Simulation summary

SrSc2Si2 (P4mm) / PBE / formation energy -0.32 eV/atom
Mo6CaS8 (R-3) / PBEsol / formation energy -0.99 eV/atom
ordered CsCl0.6Br0.4 (Immm) / PBEsol / formation energy -1.96 eV/atom
LaSi (lanthanum monosilicide) (Cmcm) / PBEsol / formation energy -0.77 eV/atom; vs experiment: LaSi (Pnma): formation enthalpy -130 kJ/mol, or -0.65 eV/atom (298 K)
Zn2GeP2Br2 (C2) / PBE / formation energy -0.25 eV/atom
ZrGeSiO6 (P2) / PBE / formation energy -2.39 eV/atom
cubic CaRuO3 (Pm-3m) / PBE / formation energy -1.67 eV/atom
ordered Ge0.875Sn0.125 (P3m1) / PBEsol / formation energy 0.04 eV/atom
Na4Cu3FeF12 (Amm2) / PBE+U / formation energy -2.38 eV/atom
CsCl-type cesium bromide (Pm-3m) / PET-MAD-S 1.6 (machine-learned potential) / formation energy -2.14 eV/atom; vs experiment: formation enthalpy -395 kJ/mol (298 K)
In3Ga2AsSb4 (R3m) / PET-OMAD-S (machine-learned potential) / formation energy -0.10 eV/atom
ordered Hf0.5Ti0.5O2 (C2/m) / SevenNet-0 (machine-learned potential) / formation energy -3.31 eV/atom; vs experiment: HfTiO4 (orthorhombic alpha-PbO2 type, disordered, Pbcn): formation enthalpy -2034 kJ/mol (powder, 298 K, oxide-melt solution calorimetry with tabulated oxide enthalpies)